PBE+D3(BJ) run on SrHfTe6 (Amm2, No. 38) finished: average volume per atom = 29 Å^3/atom
PBE+D3(BJ) run on ZrSnS2Se2 (P2/m, No. 10), 2D sheet, 1 layer finished: cleaving energy = 0.4 J m-2
PBEsol run on YAl4N5 (C2/m), (100) surface, 8.7 Å film finished: mean NN distance = 1.972 Å, distance between the top and bottom atomic planes of the slab = 7.613 Å, smallest interatomic separation = 1.882 Å
r2SCAN run on L10 CuNi (110), 12.2 Å film finished: surface formation energy = 2.2 J m-2
PBEsol run on Fe2CoNi (001) (Cmcm, No. 63), 6.1 Å film finished: magnetization M = 2.0 μB per atom
r2SCAN run on SnGeSTe (Cm, No. 8) finished: average volume per atom = 27 Å^3/atom
LDA run on vanadium phosphide (VP), (10-10)-cut slab, about 8 Å thick, with As for the outermost P finished: mean density of states in a window of roughly ±0.2 eV centred on E_F = 1.023 states/eV per atom, largest local spin magnetic moment μ_spin = 0.000 Bohr magnetons
PET-OMat-S (machine-learned potential) run on Mg3Cd2O5 (010) (Immm, No. 71), 6.7 Å film finished: surface formation energy = 0.6 J m-2
PBE run on Si3CGe2 (Cm, No. 8), neutral Si vacancy (V_Si) (next to 1 C), 30-atom cell finished: mean density of states in a window of roughly ±0.4 eV centred on E_F = 0.189 states/eV per atom
r2SCAN+D3(BJ) run on germanium nitride (Ge3N4) (I-43d, No. 220) (remark: doubtful: it includes the strain energy of another functional's geometry) finished: ΔE_f = -0.2 eV per atom; vs lab value: Ge3N4 (phase not stated): formation enthalpy -15.7 kcal/mol (298 K)
MACE-MPA-0 (machine-learned potential) run on TaMnFe4 (P63mc, No. 186) finished: ΔE_f = -0.1 eV per atom
r2SCAN run on AlGa2B3N6 (Cm) finished: computed band gap = 3.6 eV
PBEsol run on BaPd2As2 (P2/m, No. 10), neutral native Ba interstitial (Ba_i), 30-atom cell finished: max. displacement of host atoms = 0.692 Å
PBE run on RuCuAl4 (100) (I422, No. 97), 9.0 Å film finished: E_vac − E_F = 4.3 eV
SevenNet-l3i5 (machine-learned potential) run on TiS (P-6m2), (11-20) surface, 8.2 Å film finished: surface formation energy = 1.4 J m-2
PET-MAD-S 1.6 (machine-learned potential) run on RbKBa6 (P-6m2, No. 187) finished: incompressibility = 5 GPa
PBE run on Y2Sc3N5 (Immm), (010) surface, 9.3 Å film (remark: doubtful: it includes the strain energy of another functional's geometry) finished: surface formation energy = 1.0 J m-2
r2SCAN run on Ga2TeSe (P3m1, No. 156), 2D sheet, 2 layers finished: ionisation energy = 5.2 eV
PBEsol run on Cu3Al2 (100) (C2/m, No. 12), 3.5 Å film finished: surface formation energy = 1.6 J m-2
PET-OMat-S (machine-learned potential) run on zirconium silicon sulfide (ZrSiS) (P4/nmm, No. 129), neutral Zr vacancy (V_Zr), 24-atom cell, from the pure elements finished: formation energy = 4.6 eV
PBEsol run on CdZn3S3Se (Cm, No. 8), P replacing S (P_S) (site 2 of 6), 16.7% P finished: lattice parameter along the a axis = 26.08 Å, length of lattice vector b = 3.840 Å, c-axis length = 6.822 Å, average distance from the dopant site to its 4 nearest neighbors = 2.411 Å, ΔV_atom/V_atom = -0.030 %
PBEsol run on HfTiN2 (110) (P4/mmm, No. 123), 6.6 Å film finished: surface formation energy = 1.6 J m-2
PET-OMat-S (machine-learned potential) run on CdTiBr6, 2D sheet finished: ΔE_f = -1.2 eV per atom
PBEsol run on NbC (Immm) finished: lattice parameter along the a axis = 3.145 Å, length of lattice vector b = 3.147 Å, c-axis length = 4.444 Å, ρ_calc = 7.922 g/cm³, mean NN distance = 2.222 Å, average distance between Nb and its 6 nearest neighbours = 2.224 Å; vs lab value: NbC (rock-salt, Fm-3m): density 7.6 g/cm³
PBE+D3(BJ) run on W2MoS5Se (Cm, No. 8), 2D sheet, 1 layer finished: cleaving energy = 0.5 J m-2
PBE run on Ga2PSb (P3m1, No. 156) finished: lattice parameter along the a axis = 4.132 Å, c-axis length = 6.833 Å
r2SCAN+D3(BJ) run on MgGeN2 (P3m1) finished: computed largest energy gap near the Fermi level = 0.633 eV, computed gap between the highest occupied and lowest unoccupied levels = 0.633 eV; vs lab value: MgGeN2 (Pna21): band gap 4.28 eV (film, optical transmittance)
r2SCAN run on Si2GeN4 (P21/m, No. 11), neutral Ge vacancy (V_Ge), 28-atom cell finished: computed largest energy gap near the Fermi level = 2.390 eV, computed gap between the highest occupied and lowest unoccupied levels = 0.396 eV
PBE+D3 run on Sn2S3Se (Cm), sheet, 2 layers finished: computed lowest direct bandgap = 1.053 eV
r2SCAN+rVV10 run on MoReSe4 (C2/m, No. 12), 2D sheet, 2 layers finished: E_vac − E_F = 4.4 eV
PBE run on Zn3CdO4 (P-43m) finished: ρ_calc = 5.784 g/cm³, mean NN distance = 2.036 Å, lattice parameter along the a axis = 4.747 Å, average distance between Cd and its 4 nearest neighbours = 2.196 Å, average distance between Zn and its 4 nearest neighbours = 2.013 Å
PET-OMat-S (machine-learned potential) run on AgPb (110) (Pm-3m, No. 221), 12.9 Å film finished: surface formation energy = 0.3 J m-2